{"formula": "AuPt₂", "sg": "Fd-3m", "case": "with the lattice vectors of Pt₂Cu", "xc": "r2SCAN", "average nearest-neighbor distance [Å]": 2.728, "mean distance between the gold site and the 16 closest atoms [Å]": 3.059}
{"formula": "SnAg₂", "sg": "Cmcm", "xc": "r2SCAN+SOC", "formation energy [eV per atom]": 0.08}
{"formula": "GaIn₆AsP₂Sb₄", "sg": "Cm", "xc": "PET-MAD-S 1.6 (machine-learned potential)", "formation energy [eV per atom]": -0.25}
{"formula": "C₈H₇NO₂", "sg": "P2₁", "xc": "r2SCAN+D3(BJ)", "average volume per atom [Å3/atom]": 9.4, "measured": "volume = 9.86 Å³/atom (110 K, diffraction)"}
{"formula": "PtPdNb₁₀", "sg": "C2/m", "xc": "PBEsol", "DOS near E_F (about ±0.4 eV) [states/eV per atom]": 0.905, "G_VRH [GPa]": 70.85, "Hill-averaged Young's modulus [GPa]": 190.1, "ν_VRH": 0.342, "speed of sound (longitudinal, polycrystalline) [km/s]": 5.418, "transverse acoustic velocity v_T in polycrystalline form [km/s]": 2.658}
{"formula": "ScAlCl6", "case": "sheet, +0.75% biaxial strain in its plane", "xc": "r2SCAN", "average nearest-neighbor distance [Å]": 2.355, "separation of the outermost nuclei along the surface normal [Å]": 2.716, "shortest Al–neighbor distance in the first coordination shell [Å]": 2.335, "distance from Al to its farthest first-shell neighbor [Å]": 2.335}
{"formula": "Be₃Mg₃Se₅Te", "sg": "P3m1", "xc": "PBEsol", "remark": "without LO-TO splitting", "highest phonon wavenumber at q = 0 (without LO–TO splitting) [cm⁻¹]": 545}
{"formula": "C₆H₃Br₃", "sg": "C2/c", "xc": "rVV10", "remark": "doubtful", "average electron effective mass [m_0]": 1.22}
{"formula": "Tl₂Zn₄NbTa", "sg": "P4/mmm", "xc": "PBEsol", "DOS near E_F (about ±0.4 eV) [states/eV per atom]": 0.312}
{"formula": "PdCaSe₂O₆", "sg": "C2/c", "xc": "r2SCAN", "hole effective mass m_h* harmonically averaged over directions [m_0]": 1.739}
{"formula": "Au₂MgBaAs₂", "sg": "P-3m1", "xc": "PBEsol", "formation energy [eV per atom]": -0.66}
{"formula": "NaIn3As2Se2", "sg": "P-4m2", "xc": "SG4", "remark": "doubtful: the gap is so narrow that the bands may be inverted", "average electron effective mass [m_0]": 0.05}
{"formula": "NiVSi", "sg": "P6₃/mmc", "xc": "SevenNet-l3i5 (machine-learned potential)", "incompressibility [GPa]": 282}
{"formula": "Ru₇NiV₂Si₆", "sg": "Fmm2", "case": "under biaxial strain of -2.25% in the (001) plane, other dimensions fixed", "xc": "MACE-MPA-0 (machine-learned potential)", "ΔE vs. the undeformed cell [meV atom⁻¹]": 26.95, "mean in-plane stress σ_∥ (positive = tensile) [GPa]": -16.12}
{"formula": "Mg₃GeZn₃O₇", "sg": "R3m", "case": "with the lattice vectors of Mg₃CdZn₃O₇", "xc": "r2SCAN", "average nearest-neighbor distance [Å]": 1.988, "mean distance between the germanium site and the 4 closest atoms [Å]": 2.201}
{"formula": "CaCu6Si2", "sg": "P4/mmm", "xc": "WC", "DOS near E_F (about ±0.2 eV) [states/eV per atom]": 0.287}
{"formula": "InNi₃", "sg": "P6₃/mmc", "case": "NM calculation", "xc": "r2SCAN", "DOS near E_F (about ±0.2 eV) [states/eV per atom]": 1.339}
{"formula": "ordered In₂.₅Ga₀.₅Se₄", "sg": "I-4", "xc": "WC", "DOS near E_F (about ±0.4 eV) [states/eV per atom]": 0.263}
{"formula": "Sn₂In₂Cu₅", "sg": "P-3m1", "case": "at 0.5 GPa", "xc": "PET-OMat-S (machine-learned potential)", "average volume per atom [Å3/atom]": 19.1}
{"formula": "In₄Sc₅Ge", "sg": "P4/mmm", "xc": "PET-OMAD-S (machine-learned potential)", "incompressibility [GPa]": 72}
{"formula": "1T-HfSe2", "sg": "P-3m1", "xc": "r2SCAN+rVV10", "calculated bandgap [eV]": 0.81, "measured": "band gap = 1.13 eV (n-type)"}
{"formula": "LiAg₈", "sg": "P-3m1", "case": "ε = -2.25% along [0001], all other strain components zero", "xc": "CHGNet 0.3.0 (machine-learned potential)", "ΔE vs. the undeformed cell [meV atom⁻¹]": 2.790, "uniaxial stress (+ tensile, − compressive) [GPa]": -2.521}
{"formula": "SnBi4S7", "sg": "Cm", "xc": "rev-vdW-DF2", "hole effective mass m_h* harmonically averaged over directions [m_0]": 0.380}
{"formula": "Pd₃Pt₃Y₂", "sg": "Pmmm", "case": "under biaxial strain of +3% in the (001) plane", "xc": "rMS-RPBEl", "average volume per atom [Å3/atom]": 17.5}